Computed values

BrEuO (P4/nmm), uniaxial strain ε = +1.6% along [001]; MGGAC; largest spin moment on one atom 5.906 μB
GdKO2 (R-3m); DFT-r2SCAN; largest spin moment on one atom 6.750 μB
Cl6CrCuRb2 (P-3m1), up-up-down spin configuration; DFT-PBEsol; largest spin moment on one atom 2.608 μB; energy relative to the parallel start -1.546 meV per Cr atom
double perovskite La2LiO6Os; BEEF-vdW; largest spin moment on one atom 1.970 μB [experiment: ordered moment 1.81 μB (for Os, at 3.5 K, by neutron diffraction, on a powder)]
K2MnO8PbV2 (P-3m1); DFT-PBEsol; largest spin moment on one atom 3.960 μB
Cl6KNaU (Cm); DFT-HSE06; largest spin moment on one atom 2.018 μB
Co3GeRuSi3 (R3); AM05 (remark: doubtful: the smearing may have much effect on the result); largest spin moment on one atom 0.002 μB
Ba2VO3H (Immm), at 12 GPa; DFT-r2SCAN (remark: doubtful: the result may have an error that comes from the set-up or the analysis); largest spin moment on one atom 1.405 μB
FeO4Sb (I41md), FM; DFT-HSE06; largest spin moment on one atom 2.857 μB
NpO2 (Fm-3m); rVV10+U; largest spin moment on one atom 2.714 μB
Al4CoO8Zn (F-43m); DFT (LDA); largest spin moment on one atom 2.328 μB
CaCoO6Ru (P-31m), constrained to the SrRuCoO6 lattice; DFT-HSE06; largest spin moment on one atom 1.276 μB
F12FeGe2Mn3 (C2); rev-vdW-DF2+U; largest spin moment on one atom 4.679 μB
FeTa (Pm-3m), parallel magnetic moments; DFT-HSE06; largest spin moment on one atom 1.991 μB
ilmenite-type MnGeO3 (R-3), -0.5% biaxial strain in the (0001) plane; DFT-PBEsol; largest spin moment on one atom 4.273 μB; energy relative to the unstrained cell 0.603 meV/atom; mean in-plane stress, positive in tension -1.729 GPa [experiment: unstrained MnGeO3 (R-3): ordered moment 4.6 μB (for Mn, 4.2 K, time-of-flight neutron powder diffraction)]
CoK2Te2 (Ibam), FM; DFT-HSE06; largest spin moment on one atom 2.334 μB
CrGeRh2 (I4/mmm); DFT-PBEsol; largest spin moment on one atom 2.412 μB
CeK3P2S8 (P21/c); DFT-PBEsol; largest spin moment on one atom 0.925 μB
MoRb4S4 (P-43m); DFT-PBEsol; largest spin moment on one atom 1.339 μB
O4TiV (Pmn21), constrained to the VWO4 lattice; HISS; largest spin moment on one atom 0.882 μB
MoO6TiV (P-31c), constrained to the TiMoTaO6 lattice; DFT-HSE06; largest spin moment on one atom 1.804 μB
cubic Cl3CsMn, biaxial ε∥ = -3%, (001) plane; DFT-HSE06; largest spin moment on one atom 4.504 μB
Tl2MnSiTe4 (I-42m); PBEsol+SOC; largest spin moment on one atom 4.188 μB; largest orbital moment on one atom, in size 0.030 μB
Ag4Fe2SSe7Sn2 (Pm), P = 2 GPa; r²SCAN+rVV10; largest spin moment on one atom 3.349 μB
O8U3 (Cmmm), biaxial ε∥ = +1.5%, (010) plane; DFT-PBEsol; largest spin moment on one atom 0.640 μB; energy relative to the unstrained cell 7.888 meV/atom; mean in-plane stress, positive in tension 5.328 GPa
F8Mg2NiSr (P2/m); DFT-HSE06; largest spin moment on one atom 1.806 μB
CrF4Sr (I4/mcm), FM; TASK; largest spin moment on one atom 3.860 μB
KFeSe2 (C2/c), +0.75% biaxial strain in the (001) plane; TASK; largest spin moment on one atom 3.574 μB [experiment: unstrained KFeSe2 (C2/c): ordered moment 3 μB (powder, for Fe, neutron diffraction)]
Np3Te4 (I-43d); PBEsol+SOC; largest spin moment on one atom 3.709 μB; largest orbital moment on one atom, in size 3.342 μB
Ni5Pu (P6/mmm); DFT-PBEsol; largest spin moment on one atom 4.459 μB
Mn3Si4 (I4/mmm), opposite spins on successive (100) layers; MS-B86bl (remark: doubtful); largest spin moment on one atom 0.677 μB
InNNd2O3 (I4mm); DFT-PBEsol; largest spin moment on one atom 2.857 μB